1. orthorhombic ZnGeAsP in I212121, No. 24: PET-MAD-S 1.6 (machine-learned potential) E_f -0.25 eV per atom
2. tetragonal FeCo2Zn in P4/mmm, No. 123: PET-OMat-S (machine-learned potential) (remark: without LO-TO splitting) highest phonon wavenumber at q = 0 (without LO–TO splitting) 280 cm-1
3. orthorhombic TaMo2ReS8 in Imm2, No. 44, antimony substitutional on sulfur (site 4 of 4), 12.5% Sb substitution: PBE+D3(BJ) lattice constant a 3.182 Å, unit-cell edge length b 25.06 Å, c-axis length 5.484 Å, average of the 3 shortest interatomic distances from the doping site 2.788 Å, relative change in volume per atom 4.185 %
4. (11-20) rhombohedral LiGeSi surface in R3m, No. 160, slab thickness = 5.8 Å: RPBE+D3 near-Fermi-level density of states (DOS, window half-width ≈ 0.2 eV) 0.255 states/eV per atom
5. In3GaP4 in P-43m: DFT (PBE) density ρ 4.476 g/cc, mean nearest-neighbour distance 2.477 Å, lattice constant a 5.844 Å, average distance from In to its 4 nearest neighbors 2.569 Å, average distance from Ga to its 4 nearest neighbors 2.421 Å
6. (11-20) trigonal GaAl2Sb3 surface in P3m1, No. 156, slab thickness = 4.4 Å: DFT (PBE) γ_surf 0.42 J/m2
7. orthorhombic Ti2CTe2 in Fmmm, No. 69: optB88-vdW near-Fermi-level density of states (DOS, window half-width ≈ 0.4 eV) 0.653 states/eV per atom
8. alpha-NaAlO2 in R-3m, (11-20) surface, 5.7 Å film: optB86b-vdW valence band maximum below the vacuum level 5.77 eV
9. (11-20) CuPt-ordered InAs0.5Sb0.5 surface in R3m, No. 160, slab thickness = 4.5 Å: r2SCAN meta-GGA calculated energy gap 1.56 eV; vs experiment: InAs0.5Sb0.5 (alloy, zinc blende, F-43m): band gap 0.11 eV (film, 5 K, magneto-infrared transmission)
10. (0001) β-silicon nitride surface, slab thickness = 5.8 Å: DFT (PBEsol) valence band maximum below the vacuum level 6.23 eV
11. rhombohedral MgFe2SnO6 in R3, No. 146, bismuth substitutional on magnesium, 1 out of 4: DFT (PBEsol) (remark: doubtful) total magnetic moment per cell 0.217 μB, largest local spin magnetic moment μ_spin 3.654 μB
12. hexagonal TaWS4 in P-6m2, No. 187, antimony substitutional on tungsten, 1 out of 4: DFT (PBE) near-Fermi-level density of states (DOS, window half-width ≈ 0.4 eV) 0.439 states/eV per atom
13. ordered Sn0.75Ge0.25S1.25Se0.75, two-dimensional structure: HSE06 hybrid DFT (remark: doubtful: it includes the strain energy of another functional's geometry) alloy formation energy referenced to the corresponding Sn4S5Se3 and Ge4S5Se3 sheets 9.850 meV/atom
14. trigonal platinum diarsenide (PtAs2) in P-3m1, No. 164, (10-11) surface plane, slab thickness = 15.7 Å: DFT (PBE) vacuum work function 4.72 eV
15. beta-indium monoselenide in P63/mmc, No. 194, two-dimensional structure, 3 ML: PBE+D3(BJ) cleavage energy 0.30 J/m2
16. tetragonal lead(II) oxide (PbO) in P4/nmm, No. 129, two-dimensional structure, 4 ML: DFT-LDA calculated energy gap 1.47 eV; vs experiment: bulk PbO (α-PbO litharge, tetragonal, P4/nmm): band gap 1.92 eV
17. orthorhombic AuHO2 in Pmn21, No. 31: rVV10 lattice constant a 3.110 Å, unit-cell edge length b 6.707 Å, c-axis length 4.578 Å, density ρ 7.997 g/cc, mean nearest-neighbour distance 1.406 Å, average interlayer spacing 3.353 Å
18. (100) orthorhombic ordered Ge0.25Si0.75 surface in Fmm2, No. 42, d_slab = 5.8 Å, hydrogen termination: DFT (PBE) (remark: doubtful: it includes the strain energy of another functional's geometry) surface energy referenced to the bulk and molecular H2 0.204 J/m2
19. ZrTeSe, two-dimensional structure: DFT (PBEsol) electron affinity χ 5.05 eV
20. LuF3 in P-3m1, (10-10) surface, 10.1 Å film: DFT (PBEsol) electron affinity χ 2.29 eV
21. trigonal ordered W0.5Mo0.5Se1.5Te0.25S0.25 in P3m1, No. 156: PBE+D3(BJ) bulk modulus K 56 GPa
22. Ti2GeSiO8 in C2: r²SCAN+D3(BJ)-ATM average high-frequency dielectric constant 2.566, directionally averaged long-wavelength refractive index 1.602
23. tetragonal WO3 in P4/ncc, Nb substituting for W, 1 in 8: r2SCAN meta-GGA (remark: doubtful: it includes the strain energy of another functional's geometry) ΔE_sub 0.69 eV
24. (11-20) rhombohedral ordered GaP0.8As0.2 surface in R3m, No. 160, slab thickness = 3.9 Å: DFT (PBE) valence band maximum below the vacuum level 5.52 eV
25. cotunnite-type CaH2 in Pnma: SCAN calculated minimum vertical band gap 4.244 eV
26. hexagonal InAlO3 in P63/mmc, No. 194, neutral oxygen vacancy (3-fold site), 30 atoms per supercell: DFT (PBEsol) average outward displacement of the defect's nearest neighbors 0.005 Å, maximum host-atom displacement 0.041 Å
27. (001) monoclinic Sn4Ge3 surface in C2/m, No. 12, slab thickness = 18.4 Å: DFT (PBEsol) near-Fermi-level density of states (DOS, window half-width ≈ 0.2 eV) 0.473 states/eV per atom
28. cubic manganese disulfide (MnS2) in Pa-3, No. 205, (001) surface plane, slab thickness = 10.9 Å: DFT (PBEsol) mean nearest-neighbour distance 2.225 Å, extent of the slab's atomic coordinates along the surface normal 9.741 Å, smallest interatomic separation 2.215 Å
29. WMoTe4, sheet: rSCAN calculated energy gap 0.00 eV
30. portlandite (CaH2O2), two-dimensional structure, 1-layer slab: PBEsol+D3(BJ) electron affinity χ 1.11 eV
31. monoclinic zinc metastannate (ZnSnO3) in C2/m, No. 12: PBE+D3(BJ) (remark: doubtful) hole eff. mass (directional harmonic avg.) 2.901 m_0
32. (010) orthorhombic Ga3As2Sb surface in Imm2, No. 44, slab thickness = 18.5 Å: PBEsol+D3(BJ) calculated energy gap 0.55 eV